Simulation summary

formula & symmetry & system & theory & volume [Å³ per atom] & experimental value \\
\hline
Ti3Ga & Pm-3m & - & DFT-LDA & 15.1 & Ti3Ga (P63/mmc): volume 16.54 Å³/atom (diffraction) \\
Na4Br3I & No. 221 & - & vdW-DF-cx & 28.9 & - \\
Pb2Si3C4Ge & R3m & at 6 GPa & HSE06 hybrid DFT & 14.6 & - \\
AgInTe2 & No. 12 & - & BEEF-vdW & 28.8 & AgInTe2 (I-42d): volume 33.02 Å³/atom (diffraction) \\
SrMg3S4 & No. 123 & - & DFT-LDA & 19.6 & - \\
HgInF5 & No. 63 & - & DFT (PBEsol) & 14.6 & - \\
Ba4Ge3O10 & No. 139 & -1.5% [110] uniaxial strain & DFT (PBEsol) & 12.9 & - \\
CoGe2 & No. 140 & - & r2SCAN meta-GGA & 13.7 & - \\